Calculated properties

NbLaO4 [I4_1/a] by PET-OMAD-S (machine-learned potential) => cell volume per atom 14.2 Å^3/atom [experiment: NbLaO4 (C2/c): volume 13.85 Å³/atom (diffraction)]
Sn4ZnCuO10 [Amm2] by PBEsol => cell volume per atom 13.2 Å^3/atom
Pd4Y3 [R-3] by PET-OMAD-S (machine-learned potential) => cell volume per atom 19.9 Å^3/atom
Bi2GdO4Br [P4/mmm] by MACE-MPA-0 (machine-learned potential) => cell volume per atom 18.1 Å^3/atom [experiment: volume 17.40 Å³/atom (diffraction)]
BiO2 [I4_1/amd] by PBEsol => cell volume per atom 17.6 Å^3/atom [experiment: BiO2 (P21/m): volume 23.80 Å³/atom (298 K, diffraction)]
ordered Mg0.2Zn0.8O [R-3m] by MACE-MPA-0 (machine-learned potential) => cell volume per atom 10.1 Å^3/atom
hcp La by WC => cell volume per atom 35.0 Å^3/atom [experiment: La (Fm-3m): volume 37.30 Å³/atom (diffraction)]
Al4As3Sb [R3m], at 4 GPa by SevenNet-0 (machine-learned potential) => cell volume per atom 23.6 Å^3/atom
In3PAs2 [P3m1] by rSCAN => cell volume per atom 27.5 Å^3/atom
Nb3ZrC2N2 [Pm] by r²SCAN => cell volume per atom 11.6 Å^3/atom
NbTaRb2O6 [Pmm2] by PBEsol => cell volume per atom 16.0 Å^3/atom
NiAs-type CrSe by CHGNet 0.3.0 (machine-learned potential) (remark: not the ground state) => cell volume per atom 19.3 Å^3/atom [experiment: volume 17.69 Å³/atom (diffraction)]
ordered Mg0.375Zn0.625O [Pm] by rigid-ion Morse (force field) => cell volume per atom 12.3 Å^3/atom
cubic perovskite MgAgF3 by PBE => cell volume per atom 12.9 Å^3/atom
WNiAl2 [Fm-3m] by MACE-MPA-0 (machine-learned potential) => cell volume per atom 13.5 Å^3/atom
GaS [R3m], +3.6% strain applied along the [0001] axis by PBE+D3(BJ) => cell volume per atom 22.1 Å^3/atom [experiment: unstrained GaS (P63/mmc): volume 21.57 Å³/atom (diffraction)]
ordered RuGe0.5Si0.5 [P2_1], P = 1.5 GPa by PBEsol => cell volume per atom 13.4 Å^3/atom
HgCe3 [I4/mmm] by PET-OMat-S (machine-learned potential) => cell volume per atom 27.1 Å^3/atom
MoSnLi2O6 [R3] by PET-OMAD-S (machine-learned potential) => cell volume per atom 10.4 Å^3/atom
Hg2MnS3 [I-4m2], biaxial ε∥ = +0.5%, (100) plane by PET-OMat-S+D3(BJ) (machine-learned potential) => cell volume per atom 24.3 Å^3/atom
zinc-blende CdSe [F-43m] by PBE => cell volume per atom 29.6 Å^3/atom [experiment: CdSe (P63mc): volume 28.05 Å³/atom (diffraction)]
PdFe2MnB2 [Cmm2] by PBEsol => cell volume per atom 9.5 Å^3/atom
Fe2CoNi5 [Pmmm], -2.4% biaxial strain in the (100) plane by SevenNet-0 (machine-learned potential) => cell volume per atom 10.9 Å^3/atom
Mo2Nb [Fmmm] by PBE => cell volume per atom 16.4 Å^3/atom